cubic lanthanum selenide La<sub>3</sub>Se<sub>4</sub> (space group I-43d)
functional: r²SCAN+rVV10, Reuss's bound at 300 K
r2SCAN Reuss-averaged bulk modulus at 300 K: 66.4 GPa

KZn2(BO3)Cl2 (space group R32)
functional: hybrid DFT (HSE06)
theoretical smallest direct band-gap energy E<sub>g</sub>,dir: 5.93 eV
calculated density: 2.61 g/cm^3
E<sub>compound</sub> − E<sub>competing</sub> phases: -33 meV atom⁻¹

Ba8Sr7WO4(O2)14 (space group P1)
functional: hybrid DFT (HSE06)
theoretical smallest direct band-gap energy E<sub>g</sub>,dir: 3.19 eV

orthorhombic potassium gold antimonide K<sub>2</sub>AuSb (space group Cmcm)
functional: r²SCAN+rVV10
calculated density: 5.01 g/cm^3
E<sub>compound</sub> − E<sub>competing</sub> phases: -37 meV atom⁻¹
cohesive energy: 2.70 eV atom⁻¹

trigonal iron zirconium iodide FeZrI<sub>6</sub> (space group P-31c)
functional: r²SCAN+rVV10
highest magnetic moment on any atom: 3.53 μ_B
magnetization: 0.00 T
energy of the lowest non-ferromagnetic order relative to the ferromagnetic state: -2 meV per magnetic atom

monoclinic CaLa<sub>2</sub>B<sub>10</sub>O<sub>19</sub> (space group C2)
functional: DFT (r2SCAN)
atomic volume: 10 Å3/atom
measured: volume 10.33 Å³/atom (diffraction)

(10-14) rhombohedral Li<sub>2</sub>Ga<sub>3</sub>SbO<sub>8</sub> surface (space group R-3m)
functional: DFT (r2SCAN)
E<sub>surf</sub>: 1.3 J m⁻²

monoclinic LaCCl (space group C2/m)
functional: r²SCAN+D4
bulk modulus B<sub>0</sub>: 28 GPa

MgRh2Si (space group Fm-3m)
functional: DFT (r2SCAN)
bulk modulus B<sub>0</sub>: 201 GPa

tetragonal Li<sub>2</sub>NiOF<sub>2</sub> (space group I4/mmm)
functional: hybrid DFT (HSE06)
theoretical band gap: 4.7 eV

(10-1) monoclinic intermetallic MoRh<sub>16</sub>Pt<sub>7</sub> surface (space group Cm)
functional: DFT (r2SCAN)
E<sub>surf</sub>: 2.5 J m⁻²

monoclinic praseodymium terbium silicide Pr<sub>2</sub>Tb<sub>3</sub>Si<sub>4</sub> (space group P2<sub>1</sub>/c)
functional: DFT (r2SCAN)
remark: 4f levels left out
theoretical band gap: 0.0 eV

trigonal barium lead chloride BaPb<sub>2</sub>Cl<sub>6</sub> (space group P-31m)
functional: hybrid DFT (HSE06)
theoretical smallest direct band-gap energy E<sub>g</sub>,dir: 4.56 eV

(20-1) monoclinic Ag<sub>2</sub>Al<sub>2</sub>Te<sub>3</sub>Se surface (space group C2)
functional: r²SCAN+rVV10
E<sub>surf</sub>: 0.5 J m⁻²

rhombohedral NaCSO<sub>3</sub>F<sub>3</sub> (space group R-3)
functional: r²SCAN+rVV10
bulk modulus B<sub>0</sub>: 17 GPa

layered perovskite K<sub>2</sub>SrTa<sub>2</sub>O<sub>7</sub>
functional: hybrid DFT (HSE06)
theoretical smallest direct band-gap energy E<sub>g</sub>,dir: 4.08 eV

cubic potassium aluminum fluoride K<sub>3</sub>AlF<sub>6</sub> (space group Fm-3m)
functional: r²SCAN+rVV10
magnetization M: 0.0 Bohr magnetons per atom

hexagonal cesium magnesium chloride CsMgCl<sub>3</sub> (space group P6<sub>3</sub>/mmc)
functional: r²SCAN+rVV10
hole polaron level depth (ε<sub>pol</sub> − E<sub>VBM</sub>): 2.44 eV
self-trapping energy E<sub>ST</sub> of a hole: 0.78 eV

Cs4BaCl6 (space group R-3c)
functional: DFT (r2SCAN)
shear modulus μ: 6 GPa
E-modulus: 17 GPa

(10-11) trigonal calcium magnesium nickel oxide Ca<sub>7</sub>Mg<sub>4</sub>NiO<sub>12</sub> surface (space group P3m1)
functional: DFT (r2SCAN)
E<sub>surf</sub>: 0.8 J m⁻²

cubic Ba<sub>4</sub>GeAs<sub>4</sub> (space group P-43n)
functional: r²SCAN+rVV10
theoretical band gap: 1.1 eV

Zr3ZnGa3 (space group C2/m), (20-1) surface
functional: DFT (r2SCAN)
E<sub>surf</sub>: 1.6 J m⁻²

orthorhombic Sn<sub>3</sub>GeO<sub>8</sub> (space group Immm), vanadium incorporated on the Sn sublattice
functional: the study of a defect (r²SCAN, against HSE06's band edges)
ΔH<sub>f</sub> of the defect at E<sub>F</sub> = E<sub>VBM</sub> + E<sub>g</sub>/2 in its most favorable growth limit: 0.02 eV
defect formation energy at mid-gap on the lowest-energy site under the most favorable growth conditions: -0.08 eV

monoclinic Cu<sub>6</sub>Zn<sub>3</sub>Sn<sub>3</sub>Se<sub>4</sub>S<sub>8</sub> (space group Cm), Co interstitial
functional: r²SCAN, against HSE06's band edges
donor CTL below the CB minimum: 0.27 eV
depth ΔE of the deepest defect level from the closer of E<sub>c</sub> and E<sub>v</sub>: 0.27 eV

(02-21) rhombohedral strontium fluoride Sr<sub>2</sub>F<sub>5</sub> surface (space group R-3m)
functional: r²SCAN+rVV10
remark: may be polar
E<sub>surf</sub>: 0.5 J m⁻²

monoclinic manganese niobium sulfide Mn<sub>2</sub>NbS<sub>6</sub> (space group C2/m)
functional: r²SCAN+rVV10
barrier height for layer gliding: 2.38 meV/Å²
barrier height for layer gliding (at the higher-barrier gap where there are two): 2.38 meV/Å²

calciotantite (CaTa<sub>4</sub>O<sub>11</sub>)
functional: r²SCAN+U, scaled to measurement
r2SCAN+U-derived photon energy of Mn(II) emission: 2.04 eV

monoclinic Li<sub>2</sub>Sn(OH)<sub>6</sub> (space group P2<sub>1</sub>/c)
functional: hybrid DFT (HSE06)
theoretical band gap: 6.0 eV

rhombohedral bismuth indium selenide BiInSe<sub>3</sub> (space group R3m)
functional: DFT (r2SCAN)
magnetization M: 0.0 Bohr magnetons per atom

monoclinic calcium aluminum nitride Ca<sub>3</sub>AlN<sub>3</sub> (space group P2<sub>1</sub>/c)
functional: r²SCAN+U ΔSCF, scaled to measurement
est. lowest Eu(II) 4f-to-5d transition energy in absorption: 1.71 eV

monoclinic gallium aluminum arsenide GaAl<sub>2</sub>As<sub>3</sub> (space group Cc)
functional: DFT (r2SCAN)
atomic volume: 23 Å3/atom

Hf2InC MAX phase (space group P63/mmc)
functional: DFT (r2SCAN)
ΔH<sub>f</sub>: -0.8 eV atom⁻¹